First-principles data

formula	space group	case	method	remark	result	measured
Sb2Se2Te	-	point defect V_Sb[0] (next to 3 Se and 3 Te) in a sheet, under +1.5% of biaxial strain in its plane, 35-atom cell, from the pure elements	PBE	-	defect formation enthalpy ΔH_f 2.10 eV	-
1T-TiSe2	-	free-standing 2D crystal, 1 layer	rev-vdW-DF2	-	density of states within about 0.2 eV of the Fermi energy 0.333 states/eV per atom	-
monoclinic NiAl	#12	-	PBE	-	mean nearest-neighbour (NN) distance of aluminum for a coordination number of 12 2.607 Å; mean nearest-neighbour (NN) distance of nickel for a coordination number of 12 2.602 Å	-
tetragonal ordered HfSn0.5Si0.5O4	#119	-	PBE0@PBE	-	theoretical largest E_g near the Fermi energy 5.893 eV; theoretical gap between the highest occupied and lowest unoccupied levels 5.893 eV	-
ilmenite NaSbO3	#148	(10-11)-oriented surface, 18.0 Å film	PBE+D3(BJ)	-	electron affinity 4.67 eV	-
cubic Au7Pd	#225	-	SevenNet-l3i5 (machine-learned potential)	-	bulk modulus 151 GPa	-
diamond cubic Si	Fd-3m	(111) surface, 9.4 Å film, hydrogen-capped	HSEsol	-	theoretical bandgap 1.68 eV	bulk Si (diamond cubic, Fd-3m): band gap 1.1 eV
rhombohedral ordered Cd0.5Zn0.5S	#160	point defect V_Zn[0], 28-atom cell, from the pure elements	LDA	-	defect formation enthalpy ΔH_f 4.02 eV	-
WAlN2	P3m1	(11-20) surface, 5.9 Å film	r2SCAN	-	electron affinity 3.43 eV	-
rhombohedral GeSb2STe3	#160	free-standing 2D crystal, 1 layer	LDA	doubtful	electron affinity 4.50 eV	-
HfTiNbN3	Imm2	-	MACE-MPA-0 (machine-learned potential)	-	enthalpy of formation -1.52 eV atom⁻¹	-
GaAlNP	P3m1	(11-20) surface, 7.0 Å film	LDA	doubtful: it includes the strain energy of another functional's geometry	surface formation energy 0.62 J/m²	-
BiCrS2Br2	Pmm2	sheet, 2 layers	r2SCAN	doubtful: differences from other cells or methods may come from unequal k-meshes, smearings or other settings	density of states within about 0.2 eV of the Fermi energy 0.154 states/eV per atom	-
rhombohedral InCuPI	#160	(11-20)-oriented surface, 18.6 Å film	LDA	-	electron affinity 4.32 eV	-
trigonal ordered In0.5Ga0.5S0.25Se0.75	#156	-	PBE+D3(BJ)	-	lattice parameter a 3.851 Å; unit cell dimension c 16.26 Å	-
Co	Im-3m	-	r2SCAN	-	density of states within about 0.4 eV of the Fermi energy 0.988 states/eV per atom; spin polarisation near the Fermi level -73.81 %; modulus of rigidity (Hill average) 104.4 GPa; VRH-averaged elastic modulus E 267.9 GPa; elastic stiffness constant C11 282.2 GPa; elastic stiffness constant C12 168.1 GPa	Co (P63/mmc): shear modulus 77 GPa (polycrystal, 298 K); Co (hcp, P63/mmc): Young's modulus 211 GPa
rhombohedral Al2ZnS4	#160	free-standing 2D crystal, 2 layers	revPBE+D3(BJ)	-	energy of cleavage 1.22 J/m²	-
monoclinic In6P5Sb	#6	point defect Hg_In (site 6 of 6), 1 in 12	TPSS	doubtful: it includes the strain energy of another functional's geometry	energy of substitution 1.22 eV	-
In	-	(001) slab, about 11 Å thick, with Al for the outermost In	PBE	-	theoretical bandgap 0.00 eV	-
trigonal Ti4BNS2	#164	point defect V_Ti[0] (6-fold site), 32-atom cell	PBEsol	-	density of states within about 0.4 eV of the Fermi energy 0.421 states/eV per atom	-
stishovite (SiO2)	-	point defect Pd_Si, 1 in 8	PBE	doubtful: it includes the strain energy of another functional's geometry	energy of substitution 7.86 eV	-
T2-Al2MgC2	#164	(10-11)-oriented surface, 10.5 Å film	PET-MAD-S 1.6+D3(BJ) (machine-learned potential)	-	surface formation energy 1.84 J/m²	-
tetragonal ordered Hf0.5Ti0.5O2	#119	-	PBE	-	cell volume per atom 12.9 Å³ per atom	-
rhombohedral Zn3TeO6	#146	point defect Fe_Zn (site 1 of 3), 16.7% Fe	PBEsol	doubtful: the moment doesn't fit the electron count, so bands are partly filled on this k-mesh	net μ_spin per cell 4.2 μB; maximum atom-resolved spin moment 3.486 μB	-